With r²SCAN, we obtain for CeNiSb (space group No. 216) (remark: the magnetic order is undecided) a total magnetic moment per atom of 0.32 Bohr magnetons per atom. With r²SCAN, we obtain for Li2SnN2 (space group P-3m1) a total magnetic moment per atom of 0.00 Bohr magnetons per atom. With r²SCAN, we obtain for Eu2OsH6 (space group Fm-3m) a total magnetic moment per atom of 1.56 Bohr magnetons per atom. With r2SCAN+U, we obtain for Ti3VO8 (space group No. 21) (remark: the magnetic order is undecided) a total magnetic moment per atom of 0.08 Bohr magnetons per atom. Calculations on cubic zirconium vanadate (space group No. 205) with r2SCAN+U yield a total magnetic moment per atom of 0.00 Bohr magnetons per atom. Calculations on AgIn2AsSe2 (space group No. 119) with r2SCAN+rVV10 yield a total magnetic moment per atom of 0.00 Bohr magnetons per atom. With r²SCAN, we obtain for TiNb2C3 (space group No. 15) a total magnetic moment per atom of 0.00 Bohr magnetons per atom. Calculations on Cd2OTe (space group I-42d) with r²SCAN yield a total magnetic moment per atom of 0.00 Bohr magnetons per atom. With r2SCAN+rVV10, we obtain for α-As2Te3 (space group C2/m) a total magnetic moment per atom of 0.00 Bohr magnetons per atom. Calculations on HfFe (space group Pm-3m) with r²SCAN yield a total magnetic moment per atom of 0.00 Bohr magnetons per atom. Calculations on TiAl2 (space group No. 141) with r²SCAN yield a total magnetic moment per atom of 0.00 Bohr magnetons per atom. Calculations on β-VTeO4 with r2SCAN+U (remark: the magnetic order is undecided) yield a total magnetic moment per atom of 0.17 Bohr magnetons per atom. Calculations on Ba2SrZn2P4 (space group No. 12) with LAK yield a total magnetic moment per atom of 0.00 Bohr magnetons per atom. With r²SCAN, we obtain for CuIn2PS2 (space group I-4m2) a total magnetic moment per atom of 0.00 Bohr magnetons per atom. With r2SCAN+rVV10, we obtain for Al2VO5 (space group Cmcm) (remark: the magnetic order is undecided) a total magnetic moment per atom of 0.12 Bohr magnetons per atom. With r²SCAN, we obtain for half-Heusler TiCoSb (space group F-43m) a total magnetic moment per atom of 0.00 Bohr magnetons per atom. Calculations on rock-salt magnesium sulphide with r2SCAN+rVV10 yield a total magnetic moment per atom of 0.00 Bohr magnetons per atom. Calculations on HfTi3O8 (space group No. 13) with r2SCAN+U yield a total magnetic moment per atom of 0.00 Bohr magnetons per atom. With r²SCAN, we obtain for Ti3WC4 (space group No. 166) a total magnetic moment per atom of 0.00 Bohr magnetons per atom. With r²SCAN, we obtain for glaserite-type thallium(I) molybdate a total magnetic moment per atom of 0.00 Bohr magnetons per atom. Calculations on La6FeTl2 (space group No. 12) with r²SCAN yield a total magnetic moment per atom of 0.00 Bohr magnetons per atom. Calculations on Mg2CdZnS4 (space group Pmn21) with r2SCAN+rVV10 yield a total magnetic moment per atom of 0.00 Bohr magnetons per atom. With r2SCAN+rVV10, we obtain for Te2Br2Cl2 (space group No. 1) a total magnetic moment per atom of 0.00 Bohr magnetons per atom. With r2SCAN+rVV10, we obtain for orthorhombic SiS2 (space group Ibam) a total magnetic moment per atom of 0.00 Bohr magnetons per atom. With r2SCAN+U, we obtain for Li5Ni5Sn2O12 (space group No. 5) a total magnetic moment per atom of 0.00 Bohr magnetons per atom. Calculations on Zn2Si2As3P (space group No. 5) with HSE06 yield a total magnetic moment per atom of 0.00 Bohr magnetons per atom. Calculations on HoTa7O19 (space group No. 188) with r²SCAN (remark: 4f moments left out) yield a total magnetic moment per atom of 0.00 Bohr magnetons per atom. Calculations on hexagonal InGaO3 (space group P63/mmc) with HSE06 yield a total magnetic moment per atom of 0.00 Bohr magnetons per atom. Calculations on Heusler Co2VGa with r²SCAN yield a total magnetic moment per atom of 0.50 Bohr magnetons per atom. In the lab, it shows a saturation moment per atom of 0.48 μB. Calculations on Sr2Rh4PtB4 (space group Fmmm) with r²SCAN yield a total magnetic moment per atom of 0.00 Bohr magnetons per atom. Calculations on ZnRu2O6 (space group No. 150) with r²SCAN yield a total magnetic moment per atom of 0.00 Bohr magnetons per atom. Calculations on TiSbTe (space group Immm) with r2SCAN+rVV10 yield a total magnetic moment per atom of 0.00 Bohr magnetons per atom.